Simulation summary

| Formula | Space group | System | lab value | Theory | Remark | Result |
|---|---|---|---|---|---|---|
| Hf3Sn2O8 | Pc | - | - | DFT (r2SCAN) | - | density 8.20 g/cm³; energy above competing phases 36 meV/atom; cohesive energy 6.75 eV/atom |
| monoclinic bismuth niobate | P2/c | - | BiNbO4 (P-1): volume 13.55 Å³/atom (diffraction) | DFT (r2SCAN) | - | volume 13.2 Å³ per atom |
| orthorhombic EuSc4O6 | Cmcm | - | - | DFT (r2SCAN) | - | net moment 0.00 μB per atom |
| trigonal RbSrCaNF2 | P3m1 | (0001) slab | - | DFT (r2SCAN) | may be polar | surface energy 0.50 J/m² |
| Hf2Au2N | P-3m1 | - | - | DFT (r2SCAN) | - | volume 16.4 Å³ per atom |
| monoclinic MgZnSnIrSbO8 | P2_1 | - | - | DFT (r2SCAN) | - | volume 11.9 Å³ per atom |
| monoclinic NiAu30ZnTl16As4P28 | Pm | (001) slab, slab: large | - | DFT (r2SCAN) | - | adsorption energy of H by r2SCAN -0.16 eV; adsorption energy of CO by r2SCAN -1.46 eV; adsorption energy of H less that of CO by r2SCAN 1.30 eV |
| trigonal Ba2CaCu2Si2 | P-3m1 | - | - | r²SCAN+rVV10 | - | net moment 0.12 μB per atom |
| monoclinic Mg3VO4 | P2/c | - | - | r²SCAN+U | - | energy of formation -2.81 eV per atom |
| orthorhombic AgHg | Pmma | - | - | DFT (r2SCAN) | - | volume 19.6 Å³ per atom |
| rhombohedral Ba2AgP | R-3m | - | - | DFT (r2SCAN) | - | bulk modulus 23 GPa |
| monoclinic K2Zn21Se22 | Pm | - | - | hybrid DFT (HSE06) | - | calculated band gap 1.33 eV |
| tetragonal Li2CdSiTe4 | I-4 | - | - | HSE06+D3 | - | calculated band gap 2.46 eV |
| triclinic Cu24AsSe9S2 | P1 | - | - | DFT (r2SCAN) | - | states at Fermi level 0.16 per eV per atom |
| orthorhombic Cs2SrI4 | Pbam | - | - | DFT (r2SCAN) | - | bulk modulus 10 GPa |
| orthorhombic Ta3W | Immm | - | - | DFT (r2SCAN) | - | energy of formation -0.06 eV per atom |